Experimentally, MnWO4 (P2/c) has an electronic permittivity of 5.59 (monoclinic wolframite-type, single crystal, along a, 10 K, polarized infrared reflectivity). When hübnerite (MnWO4) is calculated with HSE06, on the structure from r2SCAN+U+rVV10, the electronic dielectric constant is 4.81.
We ran HSE06, on the structure from r2SCAN+U on Mn2VO5 in Pnma and found that its electronic dielectric constant is 5.14.
When brownmillerite Sr2In2O5 in Ima2 is calculated with r2SCANh, the electronic dielectric constant is 3.65, the lowest optical phonon frequency ω_opt(Γ) is 79 cm⁻¹ and the ω_max(Γ) with LO–TO splitting is 703 cm⁻¹.
When SrZrO3 in Pnma is calculated with r²SCAN, the electronic dielectric constant is 4.25, the lowest optical phonon frequency ω_opt(Γ) is 95 cm⁻¹, the ω_max(Γ) with LO–TO splitting is 787 cm⁻¹ and the mean polar phonon frequency is 164 cm⁻¹.
We ran r2SCANh on HgSO4 in Pmn2_1 and found that its electronic dielectric constant is 3.36, its lowest optical phonon frequency ω_opt(Γ) is 42 cm⁻¹ and its ω_max(Γ) with LO–TO splitting is 1218 cm⁻¹.
We ran HSEsol on Mg2ZnTe3 in Cc and found that its electronic dielectric constant is 5.74, its lowest optical phonon frequency ω_opt(Γ) is 41 cm⁻¹ and its ω_max(Γ) with LO–TO splitting is 287 cm⁻¹.
We ran HSE06, on the structure from r2SCAN+U on WMoO4 in Cmmm and found that its electronic dielectric constant is 7.62.
When NaAuF4 in I4/mcm is calculated with PBE0, the electronic dielectric constant is 2.29, the lowest optical phonon frequency ω_opt(Γ) is 51 cm⁻¹ and the ω_max(Γ) with LO–TO splitting is 639 cm⁻¹.
When LiGdO2 in Pnma is calculated with HSE06, on the structure from r2SCAN+U, the electronic dielectric constant is 3.52.
We ran r²SCAN on delafossite CuTaN2 in R-3m and found that its electronic dielectric constant is 13.37, its lowest optical phonon frequency ω_opt(Γ) is 66 cm⁻¹, its ω_max(Γ) with LO–TO splitting is 794 cm⁻¹ and its mean polar phonon frequency is 89 cm⁻¹.
We ran r²SCAN on In2GeTe4 in I-4 and found that its electronic dielectric constant is 10.83.
We ran HSE on Bi2CdO4 in I4_1/amd and found that its electronic dielectric constant is 4.22, its lowest optical phonon frequency ω_opt(Γ) is 21 cm⁻¹ and its ω_max(Γ) with LO–TO splitting is 694 cm⁻¹.
We ran HSE on β-Mg2P2O7 in C2/m and found that its electronic dielectric constant is 2.59, its lowest optical phonon frequency ω_opt(Γ) is 75 cm⁻¹ and its ω_max(Γ) with LO–TO splitting is 1259 cm⁻¹.
We ran HSE on Ba4Nb2O9 in P321 and found that its electronic dielectric constant is 3.62, its lowest optical phonon frequency ω_opt(Γ) is 53 cm⁻¹ and its ω_max(Γ) with LO–TO splitting is 811 cm⁻¹.
When MgTiN2 in R-3m is calculated with r²SCAN, the electronic dielectric constant is 9.99, the lowest optical phonon frequency ω_opt(Γ) is -51 cm⁻¹ and the ω_max(Γ) with LO–TO splitting is 710 cm⁻¹.
We ran HSE on double perovskite Ca3WO6 and found that its electronic dielectric constant is 3.79, its lowest optical phonon frequency ω_opt(Γ) is 77 cm⁻¹ and its ω_max(Γ) with LO–TO splitting is 830 cm⁻¹.